Calculated properties

| crystal | space group | system | functional | remark | result | experimental value |
|---|---|---|---|---|---|---|
| ordered W0.4Mo0.6Se2 | - | Te_Se defect (site 2 of 5) in a sheet, 1/20 substitution | r2SCAN meta-GGA | doubtful | ionisation energy 5.37 eV | - |
| YInV2O8 | I-4m2 | Sn substituting for V (site 2 of 2), 1 in 6 | r2SCAN meta-GGA | - | net spin magnetic moment per cell 1 Bohr magnetons; maximum spin magnetic moment on a single atom 0.140 Bohr magnetons | - |
| inverse Heusler Mn2CoGe | F-43m, #216 | Ni_Ge defect, 1/8 substitution | r2SCAN meta-GGA | doubtful | substitution energy -0.12 eV | - |
| Sr2PtH6(110) slab | Cmce, #64 | t_film = 5.1 Å | HSE06 hybrid DFT | - | ionisation energy 5.04 eV | - |
| NbMnIrAl | F-43m | - | r2SCAN meta-GGA | - | bulk modulus K 242 GPa | - |
| Hf2SnS5Se | - | 2D form | HSE06 hybrid DFT | - | ionisation energy 6.92 eV | - |
| Ba4SrSn3O12 | Im-3m, #229 | neutral V_Sn defect, 40-atom supercell, referenced to the pure elements | HSE06 hybrid DFT | doubtful: it includes the strain energy of another functional's geometry | formation energy 14.25 eV | - |
| Ir2Ni3Cu3Al8 | P4mm, #99 | Zn_Cu defect (next to 8 Al, 1 Cu and 5 Ir), 1/6 substitution | DFT (PBEsol) | - | DOS within ~0.4 eV of EF 0.337 states/eV per atom | - |
| Na2Li2V4SeS7 | Cm | - | HSE12 | - | theoretical band gap 0.71 eV | - |
| YInSe2 | R-3m, #166 | Sn_Y defect, 1/7 substitution | r2SCAN meta-GGA | - | lattice constant a 4.164 Å; cell parameter along the c axis 22.61 Å; mean dopant-site bond length (CN = 6) 2.979 Å; volume change per atom -1.071 % | - |
| SnGe5Si8 | Cm | neutral Ge vacancy (next to 4 Si), 42-atom cell | DFT-LDA | - | theoretical energy separation between the highest filled and lowest empty states 0.000 eV | - |
| CuInTe2 | I-42d | - | optPBE-vdW | - | theoretical band gap 0.00 eV | band gap = 1.0 eV |
| MoPt6Ni5 | - | slab cut parallel to the (001) plane, ~11 Å slab cut parallel to the {110} planes of the tetragonal parent structure | r2SCAN meta-GGA | - | net spin moment 0.33 Bohr magnetons per atom | - |
| HfGaAl | P4/nmm | - | OFR2 | doubtful: it includes the strain energy of another functional's geometry | E_form -0.42 eV per atom | - |
| Ru2PtCuAl2 | P4/mmm, #123 | - | r2SCAN meta-GGA | - | DOS within ~0.4 eV of EF 0.787 states/eV per atom | - |
| MgZr9In2 | P4/mmm, #123 | neutral V_In defect, 24-atom supercell | SOGGA11 | - | DOS within ~0.4 eV of EF 1.131 states/eV per atom | - |